First-principles data

With DFT-r2SCAN, we obtain for chalcopyrite ZnGeP2 (under biaxial strain of -1% in the (001) plane) a computed bandgap of 1.43 eV. Experiment gives unstrained ZnGeP2 (I-42d) a band gap of 2.0 eV (single crystal, absorption edge and electroreflectance).
With DFT-PBEsol, we obtain for WMoCo6 (No. 187) (under biaxial strain of +1.6% in the (11-20) plane) a magnetic moment per atom of 0.19 Bohr magnetons per atom.
With DFT (LDA), we obtain for α-AlH3 (uniaxial strain ε = +2% along [0001]) (remark: without LO-TO splitting) a highest optical phonon frequency at Γ of 1862 1/cm.
With DFT-PBEsol, we obtain for SrZrCO (No. 156) (remark: without LO-TO splitting) a highest optical phonon frequency at Γ of 566 1/cm.
With DFT-PBE, we obtain for GdCo4B4 (No. 137) (uniaxial strain ε = +2.4% along [110]) a mean atomic volume of 9.9 A^3/atom.
With GLLB-SC, we obtain for Cs2TeSe2 (No. 36) (uniaxial strain ε = +1.6% along [010]) (remark: doubtful) a harmonic average of the effective mass of holes over crystal directions of 2.222 m_e.
Calculations on CaCdMo2O8 (No. 82) (under biaxial strain of -1% in the (100) plane) with SevenNet-l3i5 (machine-learned potential) yield a total energy per atom referenced to zero strain of 1.007 meV atom⁻¹ and a mean in-plane normal stress in the tension-positive convention of -1.207 GPa.
Calculations on BaPbSn2O6 (Amm2) (-0.8% biaxial strain in the (001) plane) with DFT-PBE yield a total energy per atom referenced to zero strain of 1.711 meV atom⁻¹ and a mean in-plane normal stress in the tension-positive convention of -2.240 GPa.
Calculations on Ba2RuTaO6 (No. 225) with DFT-HSE06 yield a magnetic moment per atom of 0.10 Bohr magnetons per atom.
Calculations on HfNb7C2N6 (No. 25) (under biaxial strain of -3.6% in the (100) plane) with DFT-r2SCAN yield a computed bandgap of 0.00 eV.
Calculations on δ-VN with DFT (LDA) yield a DOS within ~0.2 eV of EF of 0.790 states/eV per atom and a mean magnitude of the group velocity on the Fermi surface of 4.714 10⁵ m/s.
With rev-vdW-DF2, we obtain for HfTiVN3 (No. 107) (under biaxial strain of -1.2% in the (001) plane) a DOS within ~0.2 eV of EF of 0.471 states/eV per atom.
With DFT-r2SCAN, we obtain for InAl2SbAs2 (Imm2) a computed bandgap of 0.89 eV.
With DFT-PBEsol, we obtain for cubic CaTiO3 (Pm-3m) (at 2.5 GPa) a unit cell dimension a of 3.828 angstrom, a crystal density of 4.024 g/cc, an average nearest-neighbor distance ⟨dNN⟩ of 2.073 angstrom and an average distance from the Ti site to its 6 nearest neighbors of 1.914 angstrom. Measurements on CaTiO3 (E2_1 (perovskite type), Pm-3m) at ambient pressure find a = 3.81 Å. Measurements on CaTiO3 (Pnma) at ambient pressure find a density of 4.1 g/cm³ (293 K).
Calculations on BaAl4Si3 (No. 123) with PET-MAD-S 1.6 (machine-learned potential) yield a formation energy per atom of -0.15 eV per atom.
With HSE06@PBE, we obtain for MgZn2S2Se (No. 156) (at 2 gigapascals) a computed direct band gap of 2.825 eV.